Calculated properties

## Ac(110) slab [Fm-3m, cubic], 11.7 Å film
LDA results
calculated VBM–CBM gap: 0.00 eV

## Zn3SiGe2N6 [C2/m, monoclinic]
r2SCAN results
calculated VBM–CBM gap: 1.60 eV

## ZrOSe [P4/nmm], (100) surface, 3.6 Å film
PBEsol results
calculated VBM–CBM gap: 1.26 eV

## orthorhombic Cu2GeSe3 [Imm2]
PBEsol results
calculated VBM–CBM gap: 0.00 eV
experiment: band gap 0.78 eV (direct)

## HfSn2S4Se2 [Cm], sheet, 2 layers
PBE+D3(BJ) results
calculated VBM–CBM gap: 0.51 eV

## CuTaS3 [Pnma]
HSE06 results
remark: doubtful: the step to a band edge, which was taken from another method's bands, may not hold here
calculated VBM–CBM gap: 1.08 eV
experiment: optical gap 1.0 eV (roughly, at an unstated temperature, by diffuse reflectance, on a powder)

## NbPt2 [Immm], (010) surface, 5.9 Å film
PBE results
calculated VBM–CBM gap: 0.00 eV

## hexagonal La2O2S(11-20) slab, 6.0 Å film
PBEsol results
calculated VBM–CBM gap: 2.26 eV

## ordered SnS1.5Se0.5 [Pmn2_1, orthorhombic], free-standing 2D crystal, 2 layers
LDA results
calculated VBM–CBM gap: 0.89 eV

## CsRbPdBr3Cl3 [C2, monoclinic]
PBEsol results
calculated VBM–CBM gap: 0.53 eV

## Hf2ReS3Se3, free-standing 2D crystal
PBE results
calculated VBM–CBM gap: 0.00 eV

## Mg2Sc2AlGaO8 [Pm]
HSE06 results
calculated VBM–CBM gap: 5.45 eV

## gallium aluminum phosphide Ga2AlP3 [I-4m2, tetragonal], (100) facet, 3.9 Å film
HSE06@PBE results
calculated VBM–CBM gap: 2.81 eV

## β-GaSe [P6_3/mmc, hexagonal], free-standing 2D crystal, 1 layer
HSE06@PBE results
calculated VBM–CBM gap: 2.87 eV
experiment: GaSe (P63/mmc): band gap 3.5 eV (film, doped, 1 layer, 77 K, scanning tunnelling spectroscopy)

## TiSnSSe3 [Pm, monoclinic], free-standing 2D crystal, 1 layer
PBE results
calculated VBM–CBM gap: 0.00 eV

## ordered Ga0.5Al0.5N(11-20) slab [P3m1, trigonal], 7.9 Å film
HSE06@PBE results
calculated VBM–CBM gap: 3.42 eV

## hafnium tantalum silicide HfTa2Si6 [C222, orthorhombic], (001) facet, 19.9 Å film
PBEsol results
calculated VBM–CBM gap: 0.00 eV

## FeAs2 [Pnnm]
PBE0 results
calculated VBM–CBM gap: 1.99 eV
experiment: band gap 0.22 eV (marcasite/loellingite type, thermal gap, from slope Eg/2kT, intrinsic above 170 K, resistivity vs temperature)

## lithium chloride LiCl, (10-10)-oriented slab, about 14 Å thick, with Br for the outermost Cl
HSE06@PBE results
calculated VBM–CBM gap: 5.91 eV

## hexagonal diamond (C), (10-10) facet, 17.4 Å film, hydrogen-capped
revPBE results
calculated VBM–CBM gap: 1.84 eV
experiment: bulk C (phase not stated): band gap 5.3 eV

## CsKSnCl6 [F-43m]
HSE06@PBE results
calculated VBM–CBM gap: 3.88 eV

## ordered In0.5Al0.5Sb(010) slab [Cm, monoclinic], 5.7 Å film
PBE results
calculated VBM–CBM gap: 0.00 eV

## calcium nitride Ca2N [R-3m, rhombohedral], (10-11) facet, 9.1 Å film
PBEsol results
calculated VBM–CBM gap: 0.00 eV

## BiSb [R3m], (11-20) surface, 9.0 Å film
HSE06@PBE results
calculated VBM–CBM gap: 0.28 eV